Computed values

HSE06 run on monoclinic Ba2N2F (space group C2/c, monoclinic) (remark: doubtful: a missing or small moment may come from starting with too little spin, or none) finished: density of states within about 0.2 eV of the Fermi level = 0.137 states/eV per atom
r²SCAN run on tetragonal Na2SeO4 (sodium selenate) (space group I-42m, tetragonal) finished: volume = 17.4 Å³ per atom [experiment: Na2SeO4 (Fddd): volume = 13.94 Å³/atom (diffraction)]
r²SCAN run on orthorhombic Ti2GaGe3 (space group Amm2, orthorhombic), ε_biax = +2.4% in the (001) plane (remark: without LO-TO splitting) finished: top optical phonon = 273 cm⁻¹
r²SCAN run on orthorhombic BaScAgS2Se (space group Cmcm, orthorhombic), under 3 GPa pressure finished: lattice constant a = 3.997 Å, lattice constant b = 13.60 Å, lattice constant c = 10.09 Å, density = 5.245 g/cm³, mean distance to the nearest neighbour = 2.618 Å, shortest distance from Se to its first shell of neighbours = 2.561 Å